Calculated properties

L12 Fe3Ga (Pm-3m), -2.25% uniaxial strain along [111], other dimensions held by MN15-L → density of states within about 0.2 eV of the Fermi level 0.548 states/eV per atom, mean Fermi velocity 3.715 10⁵ m/s, spin polarisation near the Fermi level -41.77 %, largest spin moment on one atom 2.682 μB; vs observed: unstrained Fe3Ga (Fm-3m): ordered moment 1.7 μB (for Fe)
Cs4InCuAs2 (C2/m) by r²SCAN → mean distance from the In site to its 2 nearest neighbours 2.700 Å
NaGaCr<sub>2</sub>O<sub>8</sub> (C2/m), +3.6% biaxial strain in the (100) plane by HSE → longest distance from Ga to its first shell of neighbours 2.009 Å, strain normal to the (100) plane -2.095 %
MnIrPt<sub>6</sub> (I4/mmm), -1.2% biaxial strain in the (001) plane by GGA-PBEsol → volume 14.5 Å³ per atom
FeIr<sub>3</sub> (Pm-3m) by vdW-DF → volume 14.6 Å³ per atom
Heusler TiCo<sub>2</sub>Sn (Fm-3m) by LDA → magnetic moment 0.37 μB per atom; vs observed: saturation moment per atom 0.5 μB (L2_1 Heusler)
Co<sub>5</sub>CuAl<sub>4</sub> (P4/mmm) by rVV10 → magnetic moment 0.07 μB per atom
SrPb<sub>2</sub>Te<sub>3</sub> (P-3m1) by PET-OMat-S (machine-learned potential) → bulk modulus 37 GPa
MnPt<sub>4</sub>Pd<sub>3</sub> (I4/mmm) by LDA → magnetic moment 0.55 μB per atom
Hf2Nb2WC5 (R3m), R3m order with 30% unlike pairs by GGA-PBEsol → density of states within about 0.4 eV of the Fermi level 0.292 states/eV per atom, energy relative to the R3m order with 20% unlike pairs -10.99 meV/atom
C<sub>4</sub>HClN<sub>2</sub>S<sub>2</sub> (P2<sub>1</sub>/c) by LDA → calculated band gap 1.39 eV
MgZn<sub>3</sub>O<sub>4</sub> (Cm) by LAK → hole mass (harmonic mean over directions) 0.882 m_e